MgO3Si in P-1, (010) slab
functional: DFT (r2SCAN)
E_vac − E_VBM: 6.9 eV

BeO7Si2Sn2 in P-42_1m
functional: DFT (r2SCAN)
bulk elastic modulus: 86 GPa

MgSc6C2O6 in Fm-3m
functional: DFT (r2SCAN)
V/N: 12 Å³ per atom

Ce-Ni-Cu compound CeNi2Cu3 in P6/mmm
functional: DFT-PBEsol
shear modulus G: 54 GPa
modulus of elasticity in tension: 143 GPa

strontium yttrium silicide SrY3Si4 in Pmmn, no spin
functional: DFT (r2SCAN)
V/N: 23 Å³ per atom

Sc3V6C8 in P31m
functional: DFT (r2SCAN)
V/N: 11 Å³ per atom

CsBi6NiGe4Te18 in P-3m1
functional: r2SCAN+rVV10
shear modulus G: 4 GPa
modulus of elasticity in tension: 11 GPa

Bi3HfGe5BO18 in P1
functional: r2SCANh
V/N: 14 Å³ per atom

Y2BeTe4 in Pnma
functional: r2SCAN+rVV10
shear modulus G: 21 GPa
modulus of elasticity in tension: 54 GPa

Hg2O4S4 in P2_1/m
functional: r2SCAN+rVV10
formation energy from the elements: -0.7 eV atom⁻¹

Pa3O in Immm, (110) surface
functional: DFT (r2SCAN)
workfunction: 3.2 eV

cesium platinum germanide Cs2Pt3Ge4 in I4/mmm
functional: r2SCAN+rVV10
net spin moment: 0.0 Bohr magnetons per atom

AsSi3 in P-3m1, neutral As-site vacancy, As-rich
functional: r2SCAN+rVV10
E_form: 3.3 eV

NiCuBi2 in P-3m1, (01-11) surface, no spin
functional: DFT (r2SCAN)
γ_surf: 0.7 J/m²

actinium tungsten nitride AcWN3 in P4mm, (210) slab
functional: DFT (r2SCAN)
γ_surf: 1.4 J/m²

vanadium tungsten oxide V2W3O14 in P2_1/m
functional: r2SCAN+D4
V/N: 13 Å³ per atom

As4S4 in C2/c, (100) slab
functional: r2SCAN+rVV10
γ_surf: 0.2 J/m²

Zr2ReAl3 in P63/mmc
functional: DFT (r2SCAN)
net spin moment: 0.0 Bohr magnetons per atom

CuGa2LiS6Si6Zn2 in C2/m
functional: hybrid DFT (HSE06)
theoretical band-gap energy: 1.2 eV

lead sulfide PbS2 in I4/mcm
functional: r2SCAN+rVV10
shear modulus G: 26 GPa
modulus of elasticity in tension: 69 GPa

HInO2 in Pmn2_1
functional: hybrid DFT (HSE06)
theoretical direct band gap: 3.56 eV
theoretical energy gap including spin-orbit interaction: 3.56 eV
density: 6.12 g/cc
energy above the convex hull of competing phases: 7 meV/atom
observed: optical gap = 3.7 eV (at an unstated temperature, by diffuse reflectance, on a powder), density = 6.25 g/cm³ (X-ray density)

K2La4O4Te3 in I4/mmm
functional: DFT (r2SCAN)
formation energy from the elements: -2.8 eV atom⁻¹

sodium barium bismuth oxide NaBa3BiO6 in R-3c
functional: a learned potential, on slabs that it relaxed and DFT didn't
mean surface energy γ of the equilibrium morphology (slabs relaxed by ML force field, not by DFT): 1.00 J/m²
relative area of the predominant {hkl} family on the equilibrium crystal shape (ECS), from MLIP-optimized slabs without DFT reoptimization: 43 %
equilibrium crystal shape (ECS) flatness (slabs relaxed by ML potential, not DFT): 1
equilibrium crystal shape (ECS) elongation from MLFF-relaxed slabs without DFT relaxation: 1.14
sphericity of the equilibrium crystal shape from slabs relaxed with a machine-learning potential rather than DFT: 0.95

magnesium aluminum tin oxide MgAl2SnO6 in R3
functional: hybrid DFT (HSE06)
theoretical direct band gap: 5.65 eV
theoretical energy gap including spin-orbit interaction: 5.54 eV

CoMn2O24P6Ti3 in R3, neutral O-site vacancy
functional: r2SCAN+U
M_tot(with vacancy) − M_tot(pristine): 0.00 μ_B

As4B4S7 in P-1
functional: r2SCAN+rVV10
V/N: 20 Å³ per atom

BaLaO3RuScSi in P4/nmm
functional: DFT (r2SCAN)
shear modulus G: 61 GPa
modulus of elasticity in tension: 156 GPa

Li2HgSn2F12 in R-3, (01-12) surface
functional: r2SCAN+rVV10
E_vac − E_VBM: 9.5 eV

lutetium magnesium zirconium nitride Lu2MgZrN4 in I4/mmm, (001) slab
functional: DFT (r2SCAN)
γ_surf: 1.3 J/m²

zirconium titanium silicide Zr2TiSi in P4_2/n, (001) slab
functional: DFT (r2SCAN)
γ_surf: 1.8 J/m²

AlInMgSb4Sn in I-4, no spin
functional: r2SCAN+rVV10
V/N: 33 Å³ per atom

Sc-Ti-Tc compound ScTi2Tc4 in R-3m, (10-17) slab
functional: DFT (r2SCAN)
γ_surf: 2.6 J/m²